Ni$_6$PdCo$_3$ (P2$_1$/m), point defect Fe$_{Pd}$, 1 in 4 / DFT (PBEsol) / lattice parameter a: 7.831 Å / cell parameter along the b axis: 3.488 Å / unit-cell parameter c: 7.890 Å / ⟨d⟩ from the doped site to its 12 NNs: 2.508 Å / volume change per atom: -0.834 %
Mo$_2$WSe$_4$Te$_2$, point defect Bi$_{Se}$ (site 2 of 4) in a sheet, 1 in 12 / r2SCAN meta-GGA / lattice parameter a: 3.416 Å / cell parameter along the b axis: 17.62 Å / distance between the outermost atomic planes: 3.809 Å / ⟨d⟩ from the doped site to its 3 NNs: 2.885 Å / relative change in area per atom: 0.407 %
TbAl$_2$ (terbium dialuminide) (Fd-3m), point defect Y$_{Tb}$, 12.5% Y / DFT (PBEsol) / lattice parameter a: 7.780 Å / ⟨d⟩ from the doped site to its 16 NNs: 3.267 Å / volume change per atom: 0.199 %
cubic rubidium hexaiodopalladate / r2SCAN meta-GGA / lattice parameter a: 11.33 Å / density: 4.750 g cm⁻³ / average nearest-neighbor distance: 2.995 Å / shortest interatomic distance d$_{min}$: 2.706 Å [experimental value: a = 11.185 Å (experimental value quoted from Schüpp et al.)]
L12 Pt$_3$Mn / r2SCAN meta-GGA / lattice parameter a: 3.908 Å [experimental value: a = 3.89 Å]
Sb$_2$Se$_2$Te (R3m) / r²SCAN+D3(BJ) / lattice parameter a: 4.111 Å / unit-cell parameter c: 29.56 Å [experimental value: a = 4.112, c = 29.495 Å (diffraction)]
MoTiC (R3m), point defect Ta$_{Mo}$ (site 2 of 2), 1 in 8 / r2SCAN meta-GGA / lattice parameter a: 5.973 Å / unit-cell parameter c: 14.86 Å / ⟨d⟩ from the doped site to its 3 NNs: 2.154 Å / volume change per atom: 0.843 %
B1 lead sulphide, point defect Nb$_{Pb}$, 1 in 16 / r2SCAN meta-GGA / lattice parameter a: 5.933 Å / ⟨d⟩ from the doped site to its 6 NNs: 2.756 Å / volume change per atom: -2.117 %